## Li2In2SiS6 in Cc
PBE+D3 results
atomic volume: 21.3 Å³ per atom
observed: volume = 21.87 Å³/atom (296 K, diffraction)

## Hf5Sn3 in P63/mcm
vdW-DF2 results
enthalpy of formation: -0.11 eV per atom

## tetrahydroxydiboron in P21/c
LAK results
atomic volume: 8.7 Å³ per atom
observed: volume = 8.98 Å³/atom (273 K, diffraction)

## CrB-type ZrPd
PBE+D3 results
atomic volume: 18.4 Å³ per atom

## sillenite Bi12TiO20, at the r2SCAN geometry
G0W0@PBE results
computed bandgap energy: 3.50 eV
observed: band gap = 3.1 eV (optical absorption edge)

## half-Heusler HfPdSn
revPBE results
computed bandgap energy: 0.37 eV

## Ba4Ga4SnSe12 in P-421c, on the r2SCAN+rVV10 structure
PBE0 results
computed bandgap energy: 3.10 eV
observed: band gap = 2.16 eV (tetragonal)

## antifluorite sodium telluride
DFT (r2SCAN) results
enthalpy of formation: -1.13 eV per atom
observed: formation enthalpy = -349.4 kJ/mol (298 K)

## spinel cadmium ferrite
DFT (r2SCAN) results
atomic volume: 11.8 Å³ per atom

## GdFeO3-type YTiO3
DFT-PBE results
net magnetization: 0.20 Bohr magnetons per atom
observed: saturation moment per atom = 0.16 μB (orthorhombic GdFeO3-type perovskite, single crystal, magnetometry)

## gold monoselenide in C2/m
r²SCANh results
computed bandgap energy: 0.70 eV
observed: band gap = 0.6 eV (α, bulk)

## potassium nonahydridorhenate in P-62m
r²SCAN+rVV10, corrected for spin-orbit coupling results
computed bandgap energy: 5.43 eV

## Ba3ThSe7 in Imm2
B3LYP results
atomic volume: 33.8 Å³ per atom

## CeCu2Si2 in I4/mmm
r²SCAN+D4 results
isotropic modulus of rigidity: 80.2 GPa
Young's modulus (isotropic average): 196 GPa
aggregate Poisson's ratio: 0.222
C11: 222 GPa
C12: 48.8 GPa
C13: 77.8 GPa

## ilmenite-type manganese titanate
BLYP results
remark: the highest of several in any direction
LO phonon frequency at Γ: 645 cm-1

## LiBaF3 in Pm-3m
DFT (r2SCAN) results
enthalpy of formation: -3.80 eV per atom